First-principles data

At the PW91 level, KLaSn2Te6 (space group #123) (remark: doubtful) shows a DOS near E_F (about ±0.2 eV) of 0.463 states/eV per atom.

Experiment gives unstrained TiC (Fm-3m) a volume of 10.13 Å³/atom (diffraction). At the GFN1-xTB (tight binding) level, rock-salt titanium carbide (space group #225) (+1% uniaxial strain along [001]) shows an atomic volume of 10 Å³/atom.

As measured, MgF2 (P42/mnm) has a Debye temperature of 626 K (single crystal, 173 K, from elastic constants). At the revPBE+D3 level, α-PbO2-type magnesium fluoride shows a Θ_D (elastic) of 557.1 K.

According to LDA+U, geikielite (magnesium titanate) (remark: doubtful: it includes the strain energy of another functional's geometry) has a ΔE (vs. I4/mcm phase) of -249.8 meV atom⁻¹.

In the lab, unstrained Fe0.5Ni0.5 (alloy, Fm-3m) shows a saturation moment per atom of 1.65 μB (magnetisation). At the DFT (LDA) level, L10 NiFe (space group P4/mmm) (+2.4% biaxial strain in the (001) plane, other dimensions held) shows a magnetic moment per atom of 1.6 μ_B/atom.

According to DFT-PBEsol, ordered W0.5Mo0.5O3 (space group #99) has an energy relative to the P4/nmm ordering with 100% unlike pairs of -1.806 meV atom⁻¹.

According to DFT-PBEsol, InGa4AlP6 (space group #146) (-2% biaxial strain in the (0001) plane) has an a-axis lattice constant of 6.598 Å, a cell parameter along the c axis of 19.40 Å, a mass density of 4.130 g/cm3, a mean nearest-neighbour distance of 2.341 Å, a shortest Ga–neighbor distance in the first coordination shell of 2.315 Å and a longest Ga bond length in the first coordination shell of 2.382 Å.

According to PBE+U, MnFeO3 (space group #161) has a highest spin magnetic moment among all atomic sites of 4.179 μ_B.

According to DFT-PBEsol, ordered Hf0.5Zr0.5N (space group #59) (-1% biaxial strain in the (001) plane) has a calculated electronic band gap of 0.0 eV.

According to revPBE, Zn2Cd4SeTe5 (space group #25) has a conduction-band effective mass of 0.08 m_e.

According to DFT-PBE, Ta3TiP4 (space group #221) has a DOS near E_F (about ±0.2 eV) of 0.716 states/eV per atom.

At the PET-OMAD-S+D3(BJ) (machine-learned potential) level, ordered In0.5Al0.5As0.5Sb0.25P0.25 (space group #6) shows an atomic volume of 25 Å³/atom.

According to DFT-PBEsol, LiYAuP2 (space group Pmmm) has an E_f of -0.8 eV/atom.

Measurements on NaI (rock salt, Fm-3m) at ambient pressure find a band gap of 5.9 eV (mostly low-temperature values). At the GW (G₀W₀@PBE) level, sodium iodide (space group #225) (at 4 GPa) shows a calculated electronic band gap of 6.0 eV.

At the MACE-MPA-0 (machine-learned potential) level, Pb2TiSnO6 (space group #38) shows a softest optical mode frequency at q = 0 (negative if unstable) of -70.17 cm^-1.

According to PBEsol+U, lead metastannate (space group #87) has a hole effective mass m_h* harmonically averaged over directions of 3.485 m_e.

According to rev-vdW-DF2, Ga3B3N5P (space group #156) (on the lattice of Al3B3N5P) has a DOS near E_F (about ±0.4 eV) of 0.137 states/eV per atom.

At the rSCAN level, Ga4N (space group #215) shows a calculated electronic band gap of 0.0 eV.

At the DFT-r2SCAN level, hcp yttrium (+2.4% biaxial strain in the (0001) plane, other dimensions held) shows a DOS near E_F (about ±0.2 eV) of 1.886 states/eV per atom, a Fermi-surface average of v_F of 2.813 10⁵ m/s, a strain-induced change in total energy of 11.93 meV atom⁻¹ and an average in-plane stress (tensile positive) of 2.347 GPa.

Measurements on Pt (Fm-3m) find a volume of 15.09 Å³/atom (diffraction). According to DFT-PBEsol, Pt (space group Fm-3m) has an atomic volume of 15 Å³/atom.

According to HSE06@PBE, a 2D sheet of ordered GaTe0.5Se0.25S0.25 (remark: doubtful) has an ionisation energy of 5.4 eV.

In the lab, Li4PbO4 (Cmcm) shows a volume of 10.99 Å³/atom (diffraction). According to DFT-PBEsol, Li4PbO4 (space group Cmcm) has an atomic volume of 11 Å³/atom.

At the DFT (LDA) level, ordered Al0.5Ga0.5BAs2 (space group #111) shows an atomic volume of 17 Å³/atom.

According to DFT-PBEsol, CuAsC2O6 (space group #148) has a calculated smallest valence-to-conduction band gap at the same k-point of 0.959 eV.